Computed values

- HgCuAgSiSe<sub>4</sub> [I-4, no. 82]: r2SCAN meta-GGA density ρ 6.168 g/cm^3, mean NN distance 2.408 Å, lattice parameter a 5.866 Å, lattice constant c 11.21 Å, ⟨d⟩ from the Si site to its 4 NNs 2.302 Å
- WSnK<sub>2</sub>O<sub>6</sub> [Fm-3m, no. 225]: WC CBM effective mass 0.34 mₑ
- YZrO2 [P4/mmm]: vdW-DF-cx density of states within about 0.2 eV of the Fermi energy 0.430 states/eV per atom, average Fermi velocity 6.576 10⁵ m/s
- AgAsCO [P2<sub>1</sub>/m, no. 11]: rVV10 CBM effective mass 0.62 mₑ
- BS [Fmm2]: SevenNet-l3i5+D3(BJ) (machine-learned potential) V/N 13.6 Å3/atom
- Hf<sub>3</sub>Si<sub>5</sub> [P-62m, no. 189]: r2SCAN meta-GGA density of states within about 0.2 eV of the Fermi energy 0.466 states/eV per atom
- ordered ZnS<sub>0.5</sub>Se<sub>0.5</sub> [P3m1, no. 156], at 2 GPa: DFT (PBEsol) lowest q = 0 optical phonon frequency ν<sub>opt</sub> (minus sign if imaginary) 56.66 cm^-1, orientation-averaged phonon thermal conductivity at room temperature 19.09 W/m-K, κ<sub>L</sub> (⊥ c, 300 K) 19.58 W/m-K, c-axis κ<sub>lat</sub> at room temperature 18.11 W/m-K, direction-averaged lattice contribution to the thermal conductivity at room temperature with every element isotopically pure 20.04 W/m-K
- Cu<sub>2</sub>Ti<sub>3</sub> [I4/mmm, no. 139]: r2SCAN meta-GGA (remark: doubtful) room-temperature resistivity 147.5 μΩ-cm
- SnCdCuAgSe<sub>3</sub>S [P1, no. 1]: r2SCAN meta-GGA density ρ 5.510 g/cm^3, mean NN distance 2.429 Å, lattice parameter a 5.785 Å, b-axis lattice constant 5.795 Å, lattice constant c 7.276 Å, average distance d<sub>avg</sub> from Se to the 4 nearest atoms 2.580 Å
- SrLaAg2Ga2 [P-3m1], +2.4% uniaxial strain along [11-20], other dimensions held: r2SCAN meta-GGA (remark: doubtful: the k-mesh, or the interpolation on it, may be too coarse) ΔE vs. the undeformed cell 3.679 meV per atom, σ (uniaxial, tension positive) 1.842 GPa
- SnIn<sub>2</sub>Rh<sub>2</sub> [P-3m1, no. 164], +1.5% biaxial strain in the (0001) plane: optB86b-vdW density of states within about 0.2 eV of the Fermi energy 0.491 states/eV per atom, ΔE vs. the undeformed cell 5.780 meV per atom, average in-plane stress (σ<sub>xx</sub> + σ<sub>yy</sub>)/2 (tensile > 0) 3.243 GPa
- Ga<sub>2</sub>Ni<sub>2</sub>LaMg [P-3m1, no. 164]: DFT (PBEsol) c<sub>33</sub> 139.3 GPa, c<sub>44</sub> 35.61 GPa, unscreened plasma energy averaged over polarisation directions 4.158 eV, unscreened plasma energy in the basal plane 4.673 eV, bare c-axis plasma frequency ω<sub>p</sub>,c 2.864 eV, (ρλ)_avg over directions 14.27 10⁻¹⁶ Ω m²
- RhGeO4 [Cmmm], -1% uniaxial strain along [010]: r2SCAN meta-GGA lattice parameter a 6.310 Å, b-axis lattice constant 6.262 Å, lattice constant c 2.987 Å, density ρ 6.741 g/cm^3, mean NN distance 1.900 Å, minimum first-shell coordination distance d<sub>min</sub> of Rh 1.958 Å
- Gd<sub>3</sub>As<sub>2</sub>Bi [P-3m1, no. 164]: DFT (PBEsol) transverse elastic wave velocity in the polycrystal 2.134 km/s, θ<sub>D</sub>^el 236.9 K
- SbAsOS<sub>2</sub> [Cmc2<sub>1</sub>, no. 36]: DFT-LDA (remark: doubtful: it includes the strain energy of another functional's geometry) E<sub>form</sub> -0.58 eV/atom
- δ-TaNO, +1.5% biaxial strain in the (001) plane: BEEF-vdW calculated minimum direct band gap 1.954 eV; vs measured: unstrained TaNO (C2/m): smallest direct gap = 2.59 eV (powder, optical)
- Mg2Pt5Cu [I4/mmm]: rVV10 E<sub>form</sub> -0.57 eV/atom
- Zn<sub>2</sub>GeO<sub>4</sub> [I-42m, no. 121]: rigid-ion Morse (force field) (remark: doubtful: it relaxed to a cell whose proportions differ from the given one's by over 8%) V/N 13.1 Å3/atom; vs measured: Zn2GeO4 (R-3): volume = 13.41 Å³/atom (diffraction)
- GaIrLa<sub>2</sub>Sb [P4/mmm, no. 123]: DFT (PBEsol) E<sub>form</sub> -0.75 eV/atom
- MgPbC<sub>2</sub>O<sub>6</sub> [R-3, no. 148]: HISS (remark: without LO-TO splitting) maximum zone-center phonon frequency (no LO-TO splitting) 1527 cm^-1
- BiSbO4 [P1]: r2SCAN meta-GGA average distance d<sub>avg</sub> from Sb to the 4 nearest atoms 2.048 Å
- TaV4W [F-43m]: PET-OMat-S (machine-learned potential) shear modulus (VRH average) 78.07 GPa, Young's modulus E in the Hill approximation 208.5 GPa, c<sub>11</sub> 315.2 GPa, c<sub>12</sub> 158.4 GPa, c<sub>44</sub> 77.85 GPa, Poisson's ratio (Voigt–Reuss–Hill average) 0.335
- AlGaCu<sub>2</sub>S<sub>3</sub>Se [P1, no. 1]: HSE06 hybrid DFT V/N 19.6 Å3/atom
- Mo<sub>2</sub>V<sub>3</sub>TiC<sub>3</sub> [P3m1, no. 156]: revTPSS density of states within about 0.2 eV of the Fermi energy 0.600 states/eV per atom